DFT results

Crystal  Symmetry  Case  Functional  Remark  Result  measured
tetragonal O5SnW  I4mm  under 1.5 GPa pressure  PBEsol  -  V/N 18.4 Å³/atom  -
rocksalt scandium mononitride  Fm-3m  biaxially strained by +4.5% in the (001) plane, cell otherwise fixed  SevenNet-0 (machine-learned potential)  without LO-TO splitting  maximum zone-center phonon frequency (no LO-TO splitting) 215 1/cm  ScN (Fm-3m): highest zone-centre phonon = 340.7 cm⁻¹ (film, spectroscopic ellipsometry)
hexagonal Cd2HgS3  P6_3mc  -  RPBE  -  theoretical energy band gap 0.70 eV  -
tetragonal CNTaTi  P4/mmm  -  r2SCAN+rVV10  doubtful: it includes the strain energy of another functional's geometry  ΔE_f -1.26 eV per atom  -
tetragonal BFN  P4/mmm  biaxially strained by +1.6% in the (110) plane, cell otherwise fixed  PBEsol  -  density of states within about 0.2 eV of the Fermi energy 0.249 states/eV per atom; DOS spin polarization near E_F -46.77 %; highest spin magnetic moment among all atomic sites 3.470 μ_B; strain energy E_s 5.632 meV/atom; mean in-plane stress (negative in compression) 4.591 GPa  -
molybdenum disulphide  -  isolated sheet  REBO (force field)  -  lowest optical phonon frequency at Γ (imaginary shown as negative) 282.5 1/cm  -
Ba3Ca  P63/mmc  -  LDA  doubtful: it includes the strain energy of another functional's geometry  ΔE_f 0.08 eV per atom  -
cubic NbO3Sr  -  -  PET-OMat-S (machine-learned potential)  -  V/N 13.7 Å³/atom  NbO3Sr (Pnma): volume = 13.07 Å³/atom (diffraction)
tetragonal CrO6VW  P-42_1m  -  MACE-MPA-0 (machine-learned potential)  -  bulk elastic modulus 192 GPa  -
face-centered cubic cobalt  -  moments aligned ferromagnetically  PBE  -  magnetic moment per atom 1.68 Bohr magnetons per atom  Co (fcc, Fm-3m): saturation moment per atom = 1.753 μB (0 K)
orthorhombic AsOsP  Pmn2_1  -  MACE-MPA-0 (machine-learned potential)  -  bulk elastic modulus 204 GPa  -
trigonal Pt5S7Se3  P3m1  P3m1-type order, 30% pairs of dissimilar atoms  rev-vdW-DF2  -  ΔE_f -0.44 eV per atom  -
monoclinic CdHgS2  Cm  -  PET-OMat-S (machine-learned potential)  -  V/N 26.6 Å³/atom  -
orthorhombic Ag3In5SbSn3  Amm2  -  r2SCAN  doubtful: it includes the strain energy of another functional's geometry  ΔE_f 0.05 eV per atom  -
tetragonal Mg6NPZn2  P4/mmm  -  PET-OMat-S (machine-learned potential)  -  C44 16.61 GPa  -
orthorhombic CFePd3Sr  Pnma  -  PBE  -  V/N 16.4 Å³/atom  -
monoclinic Ge2Ni3RuSi2  Pm  -  PBE  -  density of states within about 0.2 eV of the Fermi energy 0.290 states/eV per atom  -
STe3Ti2  -  isolated sheet, biaxially strained in plane by -1.5%  PBE  doubtful  WF 4.90 eV  -
trigonal CdMgO4Zn2  P3m1  -  HSE06@PBE  -  theoretical energy band gap 1.82 eV  -
W3ReS6Se2  P3m1  -  GFN1-xTB (tight binding)  doubtful: it relaxed to a cell whose proportions differ from the given one's by over 8%  density of states within about 0.4 eV of the Fermi energy 0.262 states/eV per atom; shear modulus (VRH average) 25.97 GPa; E_VRH 67.21 GPa; C11 141.4 GPa; C12 49.32 GPa; C13 13.59 GPa  -
monoclinic AuIn3  C2/m  biaxial ε_∥ = -0.75%, (001) plane  PW91  -  density of states within about 0.2 eV of the Fermi energy 0.439 states/eV per atom; mean in-plane stress (negative in compression) -0.331 GPa  -
hexagonal diamond silicon  -  biaxial ε_∥ = +2.4%, (0001) plane  SCC-DFTB (tight binding)  -  lowest optical phonon frequency at Γ (imaginary shown as negative) 126.8 1/cm  -
tetragonal tantalum phosphide  I4_1md  -3% [100] uniaxial strain  PBEsol  without LO-TO splitting  maximum zone-center phonon frequency (no LO-TO splitting) 412 1/cm  unstrained TaP (I41md): highest zone-centre phonon = 411 cm⁻¹ (single crystal, Raman at room temperature)
trigonal S3Se5Sn2W2  P3m1  under 4 GPa pressure  PBE+D3(BJ)  -  density of states within about 0.4 eV of the Fermi energy 0.286 states/eV per atom  -
KNaO8I2  R-3m  -  LAK  -  theoretical direct gap E_g,dir 2.937 eV  -
rhombohedral AlGaO6Zn3  R3m  +1.5% [0001] uniaxial strain  PBEsol  -  mean lateral strain ε_lat -0.394 %  -
trigonal Re3S4Te4W  P3m1  -  rVV10  -  ΔE_f -0.11 eV per atom  -
hexagonal ReSTe  P-6m2  under 6 GPa pressure  r2SCAN+rVV10  -  density of states within about 0.2 eV of the Fermi energy 0.587 states/eV per atom; DOS spin polarization near E_F 26.70 %; highest spin magnetic moment among all atomic sites 0.723 μ_B  -
orthorhombic GeNiPdSi  Pmc2_1  biaxial ε_∥ = +2%, (001) plane  PBE  -  density of states within about 0.2 eV of the Fermi energy 0.313 states/eV per atom; strain energy E_s 4.883 meV/atom; mean in-plane stress (negative in compression) 2.778 GPa  -
trigonal MgO2Zn  P3m1  P3m1-type order, 33% pairs of dissimilar atoms  PBEsol  -  V/N 11.9 Å³/atom  -
3C-silicon carbide  F-43m  uniaxial [110] strain of +3%, laterally clamped  PW91  -  effective mass of electrons 0.31 m_e  unstrained SiC (zincblende, F-43m): electron mass = 0.31 m_e
tetragonal CoFe2Pd  P4/mmm  -  LDA  -  density of states within about 0.2 eV of the Fermi energy 0.832 states/eV per atom; average electron speed at the Fermi level 3.029 10⁵ m/s; DOS spin polarization near E_F -60.92 %; highest spin magnetic moment among all atomic sites 2.781 μ_B  -